{"compound": "CdZnSSe", "space_group": "P3m1", "system": "(11-20) surface, 8.2 Å film", "method": "PET-OMat-S (machine-learned potential)", "surface energy γ [J/m2]": 0.27}
{"compound": "CoCu2", "space_group": "C2/m", "method": "r2SCAN", "remark": "doubtful: it includes the strain energy of another functional's geometry", "ΔEf [eV/atom]": 0.13}
{"compound": "GeSiN2S", "space_group": "Cm", "method": "WC", "remark": "doubtful: it includes the strain energy of another functional's geometry", "ΔEf [eV/atom]": -0.55}
{"compound": "gray As", "space_group": "R-3m", "system": "Te substituting for As, 1 in 32", "method": "PBE+D3(BJ)", "remark": "doubtful: it includes the strain energy of another functional's geometry", "substitution energy [eV]": 0.67}
{"compound": "(100) TiZr2Hf3N6 surface", "space_group": "C2/m", "system": "9.5 Å slab", "method": "PBEsol", "DOS near EF (about ±0.2 eV) [states/eV per atom]": 0.431}
{"compound": "arsenopyrite (FeAsS)", "method": "r2SCAN+rVV10", "remark": "doubtful: it includes the strain energy of another functional's geometry", "ΔEf [eV/atom]": -0.44}
{"compound": "gamma-GaSe", "space_group": "R3m", "expt.": "band gap 2.0 eV", "method": "LDA", "theoretical maximum gap around the Fermi energy [eV]": 0.600, "theoretical electronic gap between occupied and empty levels [eV]": 0.600}
{"compound": "Co4NbTa", "space_group": "F-43m", "system": "point defect Zn(Co), 1/16 substitution", "method": "PBE", "DOS near EF (about ±0.4 eV) [states/eV per atom]": 1.390}
{"compound": "(11-20) δ-SnAu surface", "system": "6.5 Å slab", "method": "LDA", "WF [eV]": 4.65}
{"compound": "(10-10) Ti3CN2 surface", "space_group": "P-3m1", "system": "5.2 Å slab", "method": "SevenNet-0 (machine-learned potential)", "surface energy γ [J/m2]": 2.69}
{"compound": "MoTa", "space_group": "Cmmm", "method": "PBEsol", "DOS near EF (about ±0.2 eV) [states/eV per atom]": 0.669, "average Fermi velocity [10⁵ m/s]": 6.945}
{"compound": "(11-20) 3R-CaSi2 surface", "system": "7.6 Å slab", "method": "vdW-DF", "WF [eV]": 3.52}
{"compound": "Ga7AlN8", "space_group": "P3m1", "method": "MACE-MPA-0 (machine-learned potential)", "ΔEf [eV/atom]": -0.65}
{"compound": "Tl2KCsF6", "space_group": "F-43m", "method": "PBE", "density [g/cm3]": 5.136, "avg. NN distance rNN [angstrom]": 2.489, "cell parameter a [angstrom]": 9.650, "mean separation ⟨d⟩ between cesium and its 12 closest neighbors [angstrom]": 3.418, "mean separation ⟨d⟩ between potassium and its 12 closest neighbors [angstrom]": 3.418}
{"compound": "W3S5Te", "space_group": "Cm", "system": "sheet, 1-layer slab", "method": "LDA", "theoretical energy gap [eV]": 1.70}
{"compound": "Ge3Si13", "space_group": "R3m", "system": "C substituting for Ge (site 3 of 3), 1 in 6", "method": "HSE06", "theoretical maximum gap around the Fermi energy [eV]": 0.684, "theoretical electronic gap between occupied and empty levels [eV]": 0.684}
{"compound": "HfGeSn4N8", "space_group": "Pm", "method": "PBEsol", "mean separation ⟨d⟩ between germanium and its 4 closest neighbors [angstrom]": 1.917, "mean separation ⟨d⟩ between hafnium and its 4 closest neighbors [angstrom]": 2.026}
{"compound": "Ag2O", "system": "(111) film, about 11 Å thick, with Se for the outermost O", "method": "HSE06+D3(BJ)", "ionization potential [eV]": 5.86}
{"compound": "(001) aragonite-type PbCO3 surface", "system": "8.6 Å slab", "method": "PBE", "surface energy γ [J/m2]": 0.24}
{"compound": "(11-20) AlB2-type ZrB2 surface", "space_group": "P6/mmm", "system": "6.3 Å slab", "method": "r2SCAN", "remark": "doubtful: it includes the strain energy of another functional's geometry", "surface energy γ [J/m2]": 3.48}
{"compound": "Zn3MgKAsO3", "space_group": "Amm2", "method": "WC", "remark": "doubtful: the cell and its end members may not have kept one structure", "enthalpy of mixing ΔH_mix from the P-6m2 end members KZn4AsO3 and KMg4AsO3 [meV atom⁻¹]": 8.257}
{"compound": "GaInSSe", "space_group": "R3m", "system": "sheet, 2L", "method": "HSE06", "E_vac − E_CBM [eV]": 4.30}
{"compound": "RbBSe3", "space_group": "P21/c", "system": "(010) surface, 18.4 Å film", "method": "PBEsol", "avg. NN distance rNN [angstrom]": 2.328, "slab thickness between the outermost nuclei [angstrom]": 16.47, "shortest interatomic distance d_min [angstrom]": 2.037}
{"compound": "Ca3LaIn4", "space_group": "I-4m2", "method": "PBEsol", "V/N [A^3/atom]": 28.0}
{"compound": "Hf2GeSiO8", "space_group": "I-4", "system": "neutral Hf vacancy (site 2 of 2), 24-atom cell", "method": "PBEsol", "remark": "doubtful", "total spin magnetic moment of the cell [Bohr magnetons]": 4}
{"compound": "Na5Cl3I2", "space_group": "C2/m", "method": "HSE06@PBE", "theoretical min. direct gap [eV]": 4.422}
{"compound": "SiSn", "space_group": "F-43m", "system": "neutral Li interstitial, 32-atom cell, Si-rich", "method": "MACE-MPA-0 (machine-learned potential)", "defect formation enthalpy ΔHf [eV]": -0.17}
{"compound": "(10-10) Pb3S2Se surface", "space_group": "P-3m1", "system": "14.6 Å slab", "method": "HSE03", "theoretical min. direct gap [eV]": 1.111}
{"compound": "InScN2", "space_group": "P-4m2", "method": "PBE", "enthalpy of mixing ΔH_mix from the F-43m end members ScN and InN [meV atom⁻¹]": 5.535}
{"compound": "SiO2", "space_group": "Pna21", "expt.": "SiO2 (P42/mnm): optical gap 8.75 eV (single crystal, 290 K, optical absorption threshold)", "method": "HSE06@PBE", "theoretical min. direct gap [eV]": 7.444}
{"compound": "AlFe2B2 MAB phase", "expt.": "ordered moment 1 μB (orthorhombic AlFe2B2 type, powder, for Fe, magnetometry)", "method": "PBE", "near-EF spin polarization [%]": -3.52, "largest on-site spin moment [Bohr magnetons]": 1.357}
{"compound": "HgMgLu4S8", "space_group": "F-43m", "method": "mBJ", "me* [m0]": 0.29}